Calculated properties

Compound; Space group; Case; Method; Result; measured
AgF₂H; R-3m; +2% biaxial strain parallel to (0001); PBEsol; "cell length a 3.766 Å; c-axis length 13.66 Å; ρ 4.360 g/cm3; average nearest-neighbor distance 1.472 Å; shortest Ag–neighbor distance in the first coordination shell 2.451 Å; maximum distance from Ag to its first-shell neighbors 2.451 Å"; -
niobium diarsenide; C2/m; -2% biaxial strain parallel to (100); r2SCAN; "cell length a 9.388 Å; b 3.346 Å; c-axis length 7.679 Å; ρ 7.609 g/cm3; average nearest-neighbor distance 2.596 Å; shortest As–neighbor distance in the first coordination shell 2.442 Å"; "NbAs2 (C2/m): a = 9.402, b = 3.395, c = 7.821 Å (powder X-ray diffraction, on the paper's own axes); unstrained NbAs2 (monoclinic, C2/m): density = 7.41 g/cm³"
carbon tetraiodide; I-42m; -; HSE06+D3; "cell length a 6.452 Å; c-axis length 9.773 Å; ρ 4.242 g/cm3; average nearest-neighbor distance 2.151 Å; shortest I–neighbor distance in the first coordination shell 2.151 Å; maximum distance from I to its first-shell neighbors 2.151 Å"; "a = 6.409, c = 9.558 Å; CI4 (cubic, P-43m): density = 4.32 g/cm³"
MoRh6Sn; P4/mmm; -1% biaxial strain in the (001) plane; r2SCAN; "cell length a 3.835 Å; c-axis length 7.866 Å; ρ 11.94 g/cm3; average nearest-neighbor distance 2.683 Å; shortest Mo–neighbor distance in the first coordination shell 2.673 Å; maximum distance from Mo to its first-shell neighbors 2.712 Å"; -
La2NiCuSi4; Amm2; -; r2SCAN; "cell length a 4.101 Å; b 4.250 Å; c-axis length 16.81 Å; ρ 5.809 g/cm3; average nearest-neighbor distance 2.555 Å; shortest Cu–neighbor distance in the first coordination shell 2.383 Å"; -
ScPb2TaO6; P4/mmm; at 4 GPa; r2SCAN; "cell length a 4.029 Å; c-axis length 8.130 Å; ρ 9.265 g/cm3; average nearest-neighbor distance 2.132 Å; shortest Pb–neighbor distance in the first coordination shell 2.694 Å; maximum distance from Pb to its first-shell neighbors 3.039 Å"; -
CdHg₂Zn₂S₅; R3m; at p = 4 GPa; HSE06; "cell length a 3.943 Å; c-axis length 49.29 Å; ρ 6.041 g/cm3; average nearest-neighbor distance 2.398 Å; shortest Hg–neighbor distance in the first coordination shell 2.474 Å; maximum distance from Hg to its first-shell neighbors 2.499 Å"; -
Pt2Co5Cu; Cmmm; -; PBEsol; "cell length a 5.091 Å; b 7.290 Å; c-axis length 5.090 Å; ρ 13.16 g/cm3; average nearest-neighbor distance 2.516 Å"; -